Computed values

At the DFT (r2SCAN) level, SrPd3O6 (Cmmm) shows a bulk modulus of 178 GPa. According to r²SCAN+rVV10, TlLaO2 (No. 166) has a bulk modulus of 83 GPa. At the DFT (r2SCAN) level, Mg7Zn3O10 (No. 47) shows a bulk modulus of 174 GPa. According to r²SCAN+rVV10, TlLaSe2 (R-3m) has a bulk modulus of 41 GPa. At the DFT (r2SCAN) level, NaHf12Ru10Bi4 (No. 123) shows a bulk modulus of 89 GPa. According to DFT (r2SCAN), Ti9Si12Se2S (Pmmn) has a bulk modulus of 130 GPa. According to r²SCAN+rVV10, MgBe3Te2Se2 (No. 31) has a bulk modulus of 62 GPa. At the DFT (r2SCAN) level, MgWO4 (Pbcn) shows a bulk modulus of 124 GPa. Measurements on MgWO4 (wolframite, P2/c) find a bulk modulus of 160 GPa (powder, high-pressure x-ray diffraction). According to DFT (r2SCAN), LaAsS (No. 62) has a bulk modulus of 76 GPa. According to DFT (r2SCAN), Rb4Cu8ScGa11O24 (P2/m) has a bulk modulus of 148 GPa. According to DFT (r2SCAN), Nb2MoB6 (No. 191) has a bulk modulus of 292 GPa. According to DFT (r2SCAN), pyrochlore Lu2Pt2O7 has a bulk modulus of 221 GPa. At the r²SCAN+rVV10 level, WTeSe (No. 160) shows a bulk modulus of 46 GPa. At the r²SCAN+rVV10 level, Li2LuYTe4 (No. 10) shows a bulk modulus of 41 GPa. According to DFT (r2SCAN), LiBiO3 (No. 52) has a bulk modulus of 89 GPa. According to DFT (r2SCAN), InAlCl4 (No. 14) has a bulk modulus of 8 GPa. According to r²SCAN+U, Na2MoO3 (No. 2) has a bulk modulus of 98 GPa. At the DFT (r2SCAN) level, W2ReGa (P4/nmm) shows a bulk modulus of 277 GPa. At the r²SCAN+rVV10 level, Ge2P2Se6 (R-3) shows a bulk modulus of 25 GPa. At the r²SCAN+U+rVV10 level, FeO (No. 2) shows a bulk modulus of 171 GPa. In experiments on FeO (wüstite, Fm-3m), the bulk modulus is 150 GPa (isothermal, diamond-anvil XRD). At the DFT (r2SCAN) level, Hf2GaAl (Amm2) shows a bulk modulus of 128 GPa. According to r²SCAN+U, KNi2GaO6 (No. 162) has a bulk modulus of 69 GPa. At the DFT (r2SCAN) level, Al2Si34C35O (No. 6) shows a bulk modulus of 223 GPa. According to r²SCAN+U+rVV10, Ni6Mo2Sb2O17 (R32) has a bulk modulus of 83 GPa. At the DFT (r2SCAN) level, MgPd2Al (No. 225) shows a bulk modulus of 137 GPa. According to DFT (r2SCAN), AgNb2Se4 (Cmce) has a bulk modulus of 59 GPa. According to r²SCAN+U, CaMn3O6 (No. 14) has a bulk modulus of 134 GPa. At the DFT (r2SCAN) level, B2 OsSi shows a bulk modulus of 319 GPa. At the DFT (r2SCAN) level, antifluorite Li2S (No. 225) shows a bulk modulus of 42 GPa. Experimentally, Li2S (Fm-3m) has a bulk modulus of 52 GPa. According to DFT (r2SCAN), SnVO2 (No. 166) has a bulk modulus of 133 GPa. At the DFT (r2SCAN) level, ScNbSi2 (No. 11) shows a bulk modulus of 148 GPa. According to DFT (r2SCAN), Li2Sc3Zr5N9 (Pm) has a bulk modulus of 203 GPa.